Computed values

[r2SCAN meta-GGA] tetragonal Al2CoRh4Cr (P4/mmm): magnetization M = 0.6 Bohr magnetons per atom
[PET-OMat-S (machine-learned potential)] trigonal Co2SrBa3O9 (P-3m1) (remark: without LO-TO splitting): highest Γ-point phonon frequency = 656 cm⁻¹
[HSE06+D3(BJ)] C18H10Se2 (P21/c) (remark: without LO-TO splitting): highest Γ-point phonon frequency = 3231 cm⁻¹
[DFT (PBEsol)] ilmenite NiTiO3 (R-3) (remark: not the ground state): volume per atom = 10 A^3/atom [experiment: volume 10.11 Å³/atom (diffraction)]
[DFT (PBEsol)] rhombohedral KNCO (R3m): volumetric mass density = 1.707 g/cc, avg. NN distance rNN = 1.599 Å, a-axis length = 4.143 Å, unit-cell edge length c = 15.93 Å, average of the 6 shortest interatomic distances from the K site = 2.793 Å
[r2SCAN meta-GGA] cubic AuNi (Pm-3m), at the lattice parameters of PdAu: computed bandgap energy = 0.0 eV
[r2SCAN meta-GGA] monoclinic Al3InP2SbAs (Cm): volume per atom = 24 A^3/atom
[TASK] SnCd4Te5 (R3m): average electron effective mass = 0.21 mₑ